HSEsol gives CsAuSnSe₃ (C2/m) an E_form of -0.67 eV/atom. r²SCAN+rVV10 predicts that BeO (P4₂/mnm) has an electron effective mass m* of 0.59 m_0. r²SCAN+rVV10 predicts that ordered Sr₀.₂₅Ca₀.₇₅SnO₃ (Pm) has an E_form of -2.57 eV/atom. r²SCAN+U+rVV10 gives ScMoO2 (C2/c) a largest site-resolved magnetic moment of 2.10 μB, a magnetization of 0.00 T and a FM stabilisation energy against the most favourable competing order of -576 meV per magnetic atom. DFT (r2SCAN) gives the (100) surface plane of YFe₄Al₈ (I4/mmm) (remark: on the YAl4 side of (100), nearest to Al and Y, at a higher saddle than the lowest, with the bond at 1.45 Å) an ETS for H₂O dissociation in r2SCAN of -0.02 eV. DFT (r2SCAN) predicts that a Co interstitial defect in Zn₃N₂ (Ia3̄) has a relaxation volume of one Co interstitial of 14.6 Å³ and a change in the cell's net magnetic moment due to a single cobalt interstitial of 1.81 μB. hybrid DFT (HSE06) gives Li₃TcN₃ (P2₁/c) a computed band gap of 2.30 eV. DFT (r2SCAN) predicts that MgAgAs-type YAuPb has an average volume per atom of 26.2 Å³ per atom. Experiment gives it a volume of 25.39 Å³/atom (diffraction). DFT (r2SCAN) predicts that the (111̄) surface plane of Pd₅B (P2₁/c) has an electron work function of 4.58 eV. DFT (r2SCAN) predicts that Ba₃Ag₁₁ (Immm) has an average volume per atom of 24.3 Å³ per atom. r²SCAN+rVV10 gives Tb5Se4 (R-3m) a ρ_calc of 8.16 g/cc, an E_hull (compound itself excluded from the hull) of 30 meV per atom and a total density of states (TDOS) at EF of 0.55 per eV per atom. DFT (r2SCAN) gives Ir₁₆O₄₅(ClO₃) (R3) (spin-unpolarized) an average volume per atom of 11.0 Å³ per atom. r²SCAN+rVV10 predicts that the (111̄) surface plane of Ag₃BiTe₄ (C2/m) has a surface energy γ of 0.48 J/m2. DFT (r2SCAN) gives NdRh₂Ge₂ (I4/mmm) an average volume per atom of 18.1 Å³ per atom. When it is measured, the volume is 17.87 Å³/atom (diffraction). DFT (r2SCAN) gives the (110) surface plane of Hf₅Si₄ (P4₁2₁2) a non-dissociative H₂ adsorption energy with the r2SCAN functional of -0.36 eV. hybrid DFT (HSE06) gives TbIBr2 (C2/m) (remark: 4f levels left out) a computed min. direct gap of 4.34 eV. DFT (r2SCAN) predicts that γ-Li₃PS₄ has an E_form of -1.08 eV/atom. r²SCAN+rVV10 gives Dy₃Au₄Zn₂ (Pnma) an average volume per atom of 20.1 Å³ per atom. DFT (r2SCAN) predicts that the (011) surface of HfGa (Pbcm) has a surface energy γ of 1.84 J/m2. DFT (r2SCAN) predicts that the (010) surface plane of Na₂MgSiO₄ (Pc) has a surface energy γ of 0.89 J/m2. r²SCAN+rVV10 gives Rb₂WSe₄ (Pnma) an E_form of -0.98 eV/atom. RPBE gives the (01-18) surface of HfZr3N4 (R-3m) (slab: large) a H adsorption energy (RPBE) of -0.34 eV. DFT (r2SCAN) predicts that a neutral O vacancy in NiTi₂O₅ (Cmcm) (μ_O at the O-rich limit) has a formation energy E_f of 4.92 eV. r²SCAN+rVV10 gives SrCeN₂ (R3̄m) a magnetic moment of 0.00 μB per atom. r²SCAN+rVV10 gives the (202̄3) surface plane of Ti₄GeN₃ (P6₃/mmc) a surface energy γ of 2.20 J/m2. hybrid DFT (HSE06) predicts that Sr₇GeTa₃₂O₈₈ (P312) has a computed fundamental gap including spin–orbit effects of 4.29 eV. DFT (r2SCAN) gives MnCo₃Ge₂ (P3̄m1) an average volume per atom of 11.7 Å³ per atom. r²SCAN+rVV10 predicts that MnCN₂ (R3̄m) has an average volume per atom of 11.2 Å³ per atom. DFT (r2SCAN) gives C36 MgNi2 (P63/mmc) a shear modulus of 68 GPa and a tensile modulus of 176 GPa. DFT (r2SCAN) predicts that Ir₂Ge₃ (R3̄c) has an E_form of -0.24 eV/atom. DFT (r2SCAN) gives Pt₂As₂N (P3̄m1) an average volume per atom of 18.0 Å³ per atom. r²SCAN, against HSE06's band edges gives a Cl interstitial defect in Zr₅Ti₇O₂₄ (Pc) a depth of the donor charge transition level from the CBM of 2.97 eV, a defect acceptor level above the valence band edge of 1.86 eV and an ionisation energy of the defect's deepest level with respect to the closer band edge of 1.86 eV.